| compound | symmetry | case | experiment | method | remark | result |
|---|---|---|---|---|---|---|
| Mn₂Ag₅Sb | I4/mmm | constrained to the Pd₅Mn₂Sb lattice | - | hybrid DFT (HSE06) | - | density of states within about 0.2 eV of the Fermi level 0.312 states/eV per atom; largest spin moment on one atom 4.422 μB |
| HgCd₂BeMg₂Se₆ | Pm | - | - | PET-OMat-S (machine-learned potential) | - | lowest optical phonon at the zone centre (negative if imaginary) 24.69 cm⁻¹ |
| LiEuTeF | P4/nmm | - | - | SevenNet-l3i5 (machine-learned potential) | - | shear modulus (Hill average) 20.78 GPa; Young's modulus (Hill average) 52.94 GPa; elastic constant C11 79.26 GPa; elastic constant C12 23.46 GPa; elastic constant C13 23.63 GPa; elastic constant C33 55.46 GPa |
| CoScBC | Pmc2₁ | - | - | r2SCAN+rVV10 | - | volume 11 Å³/atom |
| PtPd₄Te | C2/m | - | - | MGGAC | - | calculated band gap 0.0 eV |
| Nb₂SrBa₃O₉ | P-3m1 | - | Nb2SrBa3O9 (P63/mmc): volume = 16.33 Å³/atom (diffraction) | DFT (PBEsol) | - | volume 15 Å³/atom |
| GaBN₂ | P-4m2 | +1% uniaxial deformation along [110] | - | DFT (r2SCAN) | doubtful: the result may have an error that comes from the set-up or the analysis | hole mass (harmonic mean over directions) 0.567 m_e |
| SnPd₆Hf | P4/mmm | - | - | DFT (r2SCAN) | - | volume 16 Å³/atom |
| V₄C₃O | R-3m | - | - | DFT (PBEsol) | - | density of states within about 0.2 eV of the Fermi level 0.502 states/eV per atom |
| Cu₄S₃ | I4₁/amd | - | - | SOGGA | - | density of states within about 0.4 eV of the Fermi level 0.413 states/eV per atom |
| HfSiO4 | Cmmm | +2.4% biaxial strain in the (010) plane, other dimensions held | - | hybrid DFT (HSE06) | - | mean distance to the nearest neighbour 1.882 Å; shortest distance from Hf to its first shell of neighbours 2.068 Å; longest distance from Hf to its first shell of neighbours 2.092 Å |
| Ta₂SrBa₂O₈ | R-3m | - | - | DFT (PBEsol) | - | calculated band gap 4.3 eV |
| MoTaHf₂S₈ | P3m1 | - | - | DFT (LDA) | - | volume 19 Å³/atom |
| PbMg2ZnTe4 | Pmm2 | - | - | AM05 | - | formation energy -0.5 eV/atom |
| ordered HfSe₀.₅S₀.₅ | P-3m1 | - | - | DFT (r2SCAN) | - | density of states within about 0.4 eV of the Fermi level 0.323 states/eV per atom |
| TaZrScO₆ | P-31c | - | - | DFT (PBEsol) | without LO-TO splitting | highest zone-center phonon 740 cm-1 |